DFT results

HSE06 run on (001) IrCs₂OCl₅ surface (Cmcm), 4.3 Å film finished: E_vac − E_VBM = 7.15 eV
r²SCAN run on SrGeOSe2 (P212121), (100) surface, 7.0 Å film finished: E_vac − E_VBM = 5.71 eV
HISS run on (010) ZnBeS₂ surface (Cm), 7.2 Å film finished: E_vac − E_VBM = 7.38 eV
r²SCAN run on (110) CuFrAs surface (C2/m), 11.9 Å film finished: E_vac − E_VBM = 3.79 eV
HSE06 run on (110) TaYO₄ surface (I4₁md), 12.2 Å film finished: E_vac − E_VBM = 8.06 eV
MGGAC run on (112̄0) TlBaAs surface (P3m1), 9.2 Å film finished: E_vac − E_VBM = 3.58 eV
LDA run on (001) CdNaAs surface (Pnma), 4.0 Å film finished: E_vac − E_VBM = 3.36 eV
r²SCAN run on (110) LaCN₂F surface (P2₁/m), 6.3 Å film (remark: doubtful: the cells may differ in a second way, such as a distortion that only some of them made, so their differences needn't come from the stated change) finished: E_vac − E_VBM = 5.59 eV
LDA run on ZrTi2GeO8 (Cmm2), (010) surface, 9.9 Å film finished: E_vac − E_VBM = 7.37 eV
HSE06 run on (100) CdSe surface (Pmmn), 8.6 Å film finished: E_vac − E_VBM = 6.34 eV; vs observed: CdSe (P63mc): ionisation energy 6.62 eV (photoemission)
HSE06 run on (100) MgSr₂Sb₂ surface (Cmc2₁), 7.1 Å film finished: E_vac − E_VBM = 4.03 eV
PBEsol run on PbHfO3 (R-3), (11-20) surface, 11.0 Å film finished: E_vac − E_VBM = 5.93 eV
PBEsol+D3(BJ) run on CdAs2 (Pna21), (100) surface, 10.3 Å film finished: E_vac − E_VBM = 4.63 eV
PBEsol run on (100) BiScO₃ surface (Pnma), 11.7 Å film finished: E_vac − E_VBM = 5.60 eV
HSE06 run on (001) Ag₄SiO₄ surface (P4₂/n), 7.0 Å film finished: E_vac − E_VBM = 6.96 eV
HISS run on (110) PdRb₂F₃Br surface (Amm2), 7.2 Å film (remark: doubtful: the cells may differ in a second way, such as a distortion that only some of them made, so their differences needn't come from the stated change) finished: E_vac − E_VBM = 6.68 eV